Task: estimate the HSE06+D3 result for orthorhombic AsF<sub>3</sub> (#40).
Answer: V/N 17.1 A^3/atom

Q: What does GGA-PBEsol give for hexagonal CaZnSn (#186)?
A: The lowest Γ-point phonon frequency excluding acoustic modes (imaginary reported as negative) is 89.72 1/cm.

Q: What does GGA-PBEsol give for MoCo3 (P63/mmc) (on the lattice of MoRh3) (remark: without LO-TO splitting)?
A: The highest optical phonon frequency at Γ is 159 1/cm.

Task: estimate the rVV10 result for orthorhombic BiInS<sub>3</sub> (#36).
Answer: computed bandgap 1.42 eV
Measurements on BiInS3 (Pnma) find a band gap of 1.3 eV (film, 500 nm, optical absorption).

Q: What does MS1 give for trigonal CsPbInCl<sub>6</sub> (#149)?
A: The formation energy per atom is -1.41 eV/atom.

Q: What does GGA-PBEsol give for CuAlSiSe4 (I-4)?
A: The total (electronic + ionic) dielectric constant is 9.8.

Q: What does PET-OMat-S (machine-learned potential) give for tetragonal LiCuInGaTe<sub>4</sub> (#82)?
A: The θ<sub>D</sub> from elastic constants is 187.2 K.

Q: What does GGA-PBEsol give for CaZnAl (C2/m) (remark: without LO-TO splitting)?
A: The highest optical phonon frequency at Γ is 287 1/cm.

Task: estimate the PET-MAD-S 1.6 (machine-learned potential) result for rhombohedral AgTlSe<sub>2</sub> (#166) (+1.2% equibiaxial strain in (11-20)) (remark: without LO-TO splitting).
Answer: highest optical phonon frequency at Γ 125 1/cm

Q: What does r²SCAN give for orthorhombic Pt<sub>2</sub>IrZn (#65) (with the lattice vectors of Pt<sub>2</sub>NiZn)?
A: The resistivity ρ at 300 K is 8.9 μΩ cm.

Q: What does HSE give for cubic TaFeAuAl (#216) (remark: not the ground state)?
A: The computed bandgap is 0.00 eV.

Q: What does rev-vdW-DF2 give for hexagonal LaIrZn (#187) (remark: without LO-TO splitting)?
A: The highest optical phonon frequency at Γ is 201 1/cm.